Formula; Symmetry; System; Theory; Average volume per atom [Å3/atom]; experimental value
Cu4NiTiSe4; C2; -; r2SCAN+rVV10; 17.5; -
RaMnBiSb; I4/mmm, tetragonal; -; r2SCAN meta-GGA; 33.9; -
Th2Cu2ZnGe; P-6m2, hexagonal; -; r2SCAN meta-GGA; 20.8; -
Li5Si; P6/mmm, hexagonal; -; HSE06 hybrid DFT; 15.4; -
Na2LiAs; Cmcm, orthorhombic; -; DFT (PBE); 23.1; -
TiTaNb; Pnma, orthorhombic; -; r2SCAN meta-GGA; 17.7; -
RbZnAs; P63/mmc, hexagonal; -; DFT (PBE); 29.4; -
Cu3Au-type Mn3Sb; -; -; DFT (PBE); 14.6; -
Fe8Sb; R-3, rhombohedral; -; r2SCAN meta-GGA; 12.6; -
PtI3Cl; P-1; -; r2SCAN+rVV10; 31.9; -
divanadium pentoxide; I41, tetragonal; -; r2SCAN meta-GGA; 24.0; V2O5 (Pmmn): volume = 12.80 Å³/atom (292 K, diffraction)
LaSbN2; P212121, orthorhombic; -; r2SCAN+rVV10; 17.6; -
NaLa2RuO6; P21/c, monoclinic; -; r2SCAN+rVV10; 13.2; volume = 13.24 Å³/atom (diffraction)
CaIr2As2; I4/mmm, tetragonal; without spin polarization; r2SCAN meta-GGA; 19.0; -
Li2RaSnS4; I-42m; -; r2SCAN meta-GGA; 25.0; -
Pb3S2I2; C2/m, monoclinic; -; rev-vdW-DF2; 32.4; -